formula, symmetry, case, theory, V/N [A^3/atom], lab value
Mg3ZnO4, #221, -, DFT-r2SCAN, 9.4, -
half-Heusler MgPtSb, -, -, revTPSS, 20.6, -
strontiofluorite (SrF2), -, -, DFT-PBEsol, 16.0, volume = 15.54 Å³/atom (diffraction)
SiGe, #164, +2.4% uniaxial strain along [0001], DFT-PBEsol, 21.6, -
ScInN2, R3m, -, DFT (LDA), 14.5, -
K4Mg4SbP3, #107, -, PET-OMAD-S (machine-learned potential), 26.3, -
NaTlO2, #166, -, PBEsol+D3(BJ), 13.2, -
NaCl-type BaS, -, -, r2SCAN+D3(BJ), 32.9, volume = 32.58 Å³/atom (diffraction)
K2NiF6, #225, -, PET-OMat-S (machine-learned potential), 15.6, -
WC-type NbN, -, -, DFT-PBE, 11.1, volume = 10.44 Å³/atom (diffraction)
zinc-blende GaN, F-43m, -, DFT-PBE, 12.2, GaN (P63mc): volume = 11.52 Å³/atom (diffraction)
α-Ta, -, +0.75% biaxial strain in the (001) plane, EAM (force field), 18.1, unstrained Ta (Im-3m): volume = 18.06 Å³/atom (diffraction)
Al2AsSb, P-4m2, +2% biaxial strain in the (001) plane, rSCAN, 26.6, -
yuanjiangite (AuSn), -, -1.6% biaxial strain in the (11-20) plane, DFT-PBE, 23.8, unstrained AuSn (P63/mmc): volume = 22.35 Å³/atom (diffraction)
In4P3As, #215, -, MS2, 26.4, -
InGaN2, R-3m, -3% biaxial strain in the (0001) plane, GFN1-xTB (tight binding), 12.2, -